Computed values

- LiTbMgHg4 (P4/nmm): DFT (r2SCAN) V/N 21 Å^3/atom
- orthorhombic DyPtSi (Pnma): DFT (r2SCAN) V/N 18 Å^3/atom [lab value: volume = 18.26 Å³/atom (diffraction)]
- orthorhombic tin(II) oxide (SnO) (Pca2_1): DFT-PBE V/N 22 Å^3/atom [lab value: SnO (P4/nmm): volume = 17.46 Å³/atom (diffraction)]
- monoclinic Mn2TiO4(OH)2 (C2/m): r2SCAN+U V/N 9 Å^3/atom
- monoclinic GaBS3 (Cc): r2SCANh V/N 18 Å^3/atom
- rhombohedral NpTc2 (R-3m): DFT (r2SCAN) V/N 18 Å^3/atom
- orthorhombic GdAu4Si2 (Cmmm): DFT-PBE V/N 19 Å^3/atom
- monoclinic Ho3Ta2B10 (C2/m): DFT-PBE V/N 11 Å^3/atom
- tetragonal LaCo2Ni2B4 (P4_2): DFT-PBE V/N 11 Å^3/atom
- trigonal MgB4N4 (P-3m1): DFT-PBE V/N 7 Å^3/atom
- MoBS3 (P-3m1): r2SCAN+rVV10 V/N 16 Å^3/atom
- NbPdSi (Pnma): DFT (r2SCAN) V/N 15 Å^3/atom